Computed values

compound	system	theory	computed bandgap energy [eV]	observed
γ-gallium selenide	two-dimensional (2D) nanosheet, 1 layer	HSE06@PBE	2.84	GaSe (R3m): band gap = 3.0 eV (film, doped, 2 layers, 77 K, Scanning tunnelling spectroscopy)